DFT results

With DD-PBE0, we obtain for the Nb_Cd defect in chalcopyrite cadmium silicon diarsenide (1 in 10) (remark: doubtful) a calculated largest eigenvalue gap in the neighborhood of the Fermi level of 0.345 eV. In the lab, undoped CdSiAs2 (chalcopyrite, I-42d) shows a band gap of 1.55 eV (298 K, direct).

With HISS, we obtain for the neutral V_O defect (2-fold site) in CuO5Ti2 (C2/c) (32-atom cell) a calculated largest eigenvalue gap in the neighborhood of the Fermi level of 1.751 eV, a calculated HOMO-LUMO gap of 1.751 eV, a total magnetization of the cell of 0.000 μB and a largest single-site spin moment (m_max) of 0.801 μB.

Calculations on the neutral Mo_Al defect in Al2MoO9Sr3 (P-3m1) (45-atom cell) with HSE06 yield a calculated largest eigenvalue gap in the neighborhood of the Fermi level of 1.731 eV, a calculated HOMO-LUMO gap of 0.718 eV, a total magnetization of the cell of 3 μB and a largest single-site spin moment (m_max) of 0.740 μB.

Calculations on a neutral Se vacancy (site 6 of 7) in Ga7AlTeSe7 (P3m1) (48-atom cell) with HSE12s yield a calculated largest eigenvalue gap in the neighborhood of the Fermi level of 0.805 eV and a calculated HOMO-LUMO gap of 0.805 eV.

Calculations on the neutral Cl_i defect in AgCl6Ta (R-3) (32-atom cell) with HSE06 yield a calculated largest eigenvalue gap in the neighborhood of the Fermi level of 1.731 eV, a calculated HOMO-LUMO gap of 0.864 eV, a total magnetization of the cell of 1 μB and a largest single-site spin moment (m_max) of 0.190 μB.

Calculations on As substituting for O in α-PbO2-type SnO2 (Pbcn) (1 in 16) with HSE06 yield a calculated largest eigenvalue gap in the neighborhood of the Fermi level of 1.054 eV and a calculated HOMO-LUMO gap of 0.000 eV. Experiment gives SnO2 (Pbcn) a band gap of 3.74 eV (film, optical transmission).

Calculations on the Co_Al defect (4-fold site) in Al3InMg2O8 (C2/m) (1 in 6) with PBE0 (remark: doubtful) yield a calculated largest eigenvalue gap in the neighborhood of the Fermi level of 3.599 eV.

With optB86b-vdW, we obtain for the Cu_Ag defect in silver aluminium oxide (AgAlO2) (P63/mmc) (1 in 8) a calculated largest eigenvalue gap in the neighborhood of the Fermi level of 1.411 eV and a calculated HOMO-LUMO gap of 1.411 eV. In the lab, undoped AgAlO2 (β, cristobalite type) shows a band gap of 2.83 eV.

Calculations on the neutral V_O defect (site 3 of 4) in silver orthoarsenate (Ag3AsO4) (P-1) (32-atom cell) with HSE06 yield a calculated largest eigenvalue gap in the neighborhood of the Fermi level of 1.985 eV and a calculated HOMO-LUMO gap of 1.985 eV. In experiments on undoped Ag3AsO4 (P-43n), the band gap is 1.55 eV (powder, diffuse reflectance).

Calculations on the Br_Cl defect in CaClO2Y (C2/m) (1 in 6) with HISS yield a calculated largest eigenvalue gap in the neighborhood of the Fermi level of 6.266 eV and a calculated HOMO-LUMO gap of 6.266 eV.

With r2SCAN, we obtain for the neutral V_Rb defect in Br5ClHfRb2 (I4mm) (36-atom cell) a calculated largest eigenvalue gap in the neighborhood of the Fermi level of 3.636 eV.

Calculations on the F_S defect (next to 1 Mo and 2 W) in MoS2Se2W (Pmm2) (1 in 8) with r2SCAN yield a calculated largest eigenvalue gap in the neighborhood of the Fermi level of 0.684 eV and a calculated HOMO-LUMO gap of 0.684 eV. Experiment gives MoS2Se2W (alloy, P63/mmc) an optical gap of 1.74 eV (nanostructure, UV-Vis absorbance).

With r2SCAN, we obtain for the Se_S defect (site 1 of 2) in B2S4Sr (P2/m) (1 in 16) a calculated largest eigenvalue gap in the neighborhood of the Fermi level of 2.643 eV and a calculated HOMO-LUMO gap of 2.643 eV.

With HSE06, we obtain for the neutral V_Br defect (site 4 of 6) in Br6CsLi2Y (P1) (30-atom cell) a calculated largest eigenvalue gap in the neighborhood of the Fermi level of 4.231 eV, a calculated HOMO-LUMO gap of 1.172 eV, a total magnetization of the cell of 1 μB and a largest single-site spin moment (m_max) of 0.296 μB.

With r²SCAN+rVV10, we obtain for GaSe (P-6m2) a calculated largest eigenvalue gap in the neighborhood of the Fermi level of 1.407 eV and a calculated HOMO-LUMO gap of 1.407 eV. In the lab, it shows a band gap of 1.99 eV (band-edge photoluminescence peak).

Calculations on Au3CsS2 (P-3m1) with r2SCAN yield a calculated largest eigenvalue gap in the neighborhood of the Fermi level of 2.367 eV and a calculated HOMO-LUMO gap of 2.367 eV.